DFT results

We ran DFT-r2SCAN on the (112) surface plane of Mo2CoB2 (Immm, No. 71) (spin polarization neglected) and found that its surface energy σ is 3.18 J/m².
When chalcopyrite BeGeP2 is calculated with full matrix elements in PBEsol, on HSE06's bands, the hole mobility calculated with full matrix elements is 410 cm²/Vs.
When HfTiO4 (P21212, No. 18) is calculated with r2SCANh, the magnetic moment per atom is 0.00 μB/atom.
We ran DFT-r2SCAN on CaCd2As2 (P-3m1, No. 164) and found that its calculated lowest direct bandgap is 0.77 eV.
When HfNi12Zn3 (Im-3m, No. 229) is calculated with DFT-PBEsol, the magnetic moment per atom is 0.20 μB/atom.
When Nb3Ge2 (P4/mbm, No. 127) is calculated with DFT-r2SCAN, the density is 8.42 g/cm³, the formation energy ΔE_cp relative to the most competing phases is 42 meV atom⁻¹, the atomisation energy per atom is 5.90 eV per atom and the density of states at the Fermi energy is 0.61 per eV per atom.
When the (041) surface of Hf2CuGe4 (Cmcm) is calculated with DFT-r2SCAN, the work function is 4.85 eV.
When Ti2VO5 (C2/c) is calculated with r2SCAN+U, from the elastic constants, the v_L (polycrystal) is 8.30 km s⁻¹, the v_t (polycrystal) is 4.41 km s⁻¹ and the elastic Debye temperature is 665 K.
We ran r2SCAN+rVV10 on Sr2Zn(OH)6 (P21/c) and found that its E_form is -1.80 eV per atom.
When CuInTeS (Cc, No. 9) is calculated with DFT-r2SCAN, the density is 5.53 g/cm³, the formation energy ΔE_cp relative to the most competing phases is 26 meV atom⁻¹ and the atomisation energy per atom is 3.35 eV per atom.
We ran DFT-HSE06 on DyTiO3Cl (C2/m, No. 12) and found that its E_form is -3.27 eV per atom.
When Mg3CdO4 (Cm, No. 8) (temperature: 300, mass of: Cd, mass: 65.4) is calculated with Boltzmann equation in r2SCAN, with Cd's mass set to 65.4, the κ_l,avg (300 K, BTE, r2SCAN, mass of one element modified) is 23.72 W m-1 K-1, the lattice thermal conductivity along the most conductive direction at 300 K (BTE, r2SCAN, atomic mass of one element changed) is 29.98 W m-1 K-1, the lattice thermal conductivity along the least conductive direction at 300 K (BTE, r2SCAN, one element's atomic mass modified) is 19.91 W m-1 K-1, the lattice thermal conductivity anisotropy κ_max/κ_min at 300 K with one element's mass changed (BTE, r2SCAN) is 1.51, the isotopically pure average lattice thermal conductivity at 300 K (r2SCAN, BTE, one element's mass changed) is 24.89 W m-1 K-1 and the r²SCAN BTE mode-averaged phonon linewidth normalized by frequency at 300 K with mass substitution on one element is 0.70 %.
When SrTeO4 (Pbcn, No. 60) is calculated with r2SCANh, the calculated bandgap is 4.20 eV.
We ran DFT-r2SCAN on Nd2Mg7 (R-3m, No. 166) and found that its r2SCAN plasma frequency is 3.01 eV, its r2SCAN square-wire resistivity ρ (w = 8 nm, T = 300 K) is 82.5 micro-ohm cm, its phonon contribution to the resistivity at 77 K (Ziman formula, r2SCAN meta-GGA) is 14.00 micro-ohm cm, its electron transport lifetime τ_tr at 300 K (Drude model, r2SCAN) is 7.7 fs, its temperature coefficient of the phonon-limited resistivity at 300 K in r2SCAN is 0.350 % per K and its resistivity anisotropy ρ_max/ρ_min (r2SCAN) is 1.11.
We ran r2SCAN+rVV10 on orthorhombic LaInO3 (Pnma) and found that its volume is 13.9 A^3/atom. In experiments on LaInO3 (Pnma), the volume is 13.97 Å³/atom (295 K, diffraction).
We ran r2SCAN+rVV10 on Sb16Se3 (R-3m) and found that its density is 6.42 g/cm³, its formation energy ΔE_cp relative to the most competing phases is 13 meV atom⁻¹, its atomisation energy per atom is 2.84 eV per atom and its density of states at the Fermi energy is 0.10 per eV per atom.